crystal; space group; case; functional; remark; electron effective mass m* [m₀]; experiment
ordered Cd₀.₇₅Mg₀.₂₅Se; R3m; -; r2SCAN; -; 0.13; -
GdOH; R3̄m; under biaxial strain of +1.5% in the (0001) plane; PBEsol; doubtful; 4.87; -
potassium hexafluororuthenate(V); R3̄; -; LDA; doubtful; 3.84; -
RbMg₄Sb₃; P4/mmm; ε_[001] = +0.5%, uniaxial; HSE06; -; 0.36; -
ordered Ga₀.₂Al₀.₈P; I4̄m2; -; r2SCAN; doubtful; 0.33; -
Cu₆SnMoS₈; F4̄3m; pressurized to 4 GPa; PBEsol; -; 0.17; -
Na2CuBi3ZrS8; C2/m; -; r2SCAN; -; 0.28; -
ordered KSbTe₀.₅Se₁.₅; P1; -; r2SCAN; -; 0.37; -
CaAl₂Po₄; I422; -; r2SCAN; -; 0.26; -
2H-zinc monosulfide; -; -; r2SCAN; -; 0.20; electron mass = 0.28 m_e (experimental value quoted from Madelung's 1992 compilation)
HfSSe; P63mc; -; HSE06; -; 0.56; -
Hg3AsCl3; Pm; -; r2SCAN; -; 0.13; -
GeHBr₃; P6₃; -; MVS; -; 0.98; -
AuAlSnSe₄; I4̄; -; r2SCAN; -; 0.14; -
PbAl₂ZrO₆; R32; -; PBEsol; -; 1.31; -
cubic barium zirconium oxide; Pm3̄m; under biaxial strain of -2% in the (110) plane; HSE06; -; 0.48; -
KSnAs; P6₃mc; -; PBEsol; -; 0.11; -
C₂H₂N₆O₄; P2₁/c; pressurized to 4 GPa; PBEsol+D3(BJ); doubtful; 5.42; -
ordered BeHg₀.₅Zn₀.₅Te₀.₅Se₁.₅; Cm; -; r2SCAN; -; 0.15; -
Ag2CuPS4; Aem2; -; r2SCAN; -; 0.23; -
cubic lead hafnium oxide; -; -; HSE06; -; 0.28; -
Sc3GaAl3N7; R3m; +2% uniaxial strain along [1-100]; r2SCAN; doubtful; 0.47; -
ZrP₂O₆H₂; P3̄m1; under biaxial strain of +0.8% in the (0001) plane; HSE06+D3; -; 0.97; -
hafnium(IV) silicate; Cmmm; (010) in-plane biaxial strain of +2.4%, no out-of-plane cell relaxation; PBEsol; -; 0.46; -
In₂Al₅P₆As; R3m; under biaxial strain of +1.5% in the (112̄0) plane; r2SCAN; doubtful; 0.35; -
Sr₂La₂NiW₂O₁₂; R3̄m; -; r2SCAN; -; 1.99; -
Cu₃AuS₂; R32; -; r2SCAN; -; 0.60; -
carbon dioxide; Pbcn; pressurized to 1.5 GPa; PBEsol+D3(BJ); -; 0.75; -
InScCl₆; C2; -; r²SCAN+D3(BJ); doubtful; 1.59; -
SrPdSb2O6; R3; -; PBEsol; doubtful: two programs disagree under PBEsol; 1.15; -
K2PtC6N6; P-31m; -; AM05; -; 3.36; -
Sn₂AlTaO₆; R3̄; -; rev-vdW-DF2; -; 1.01; -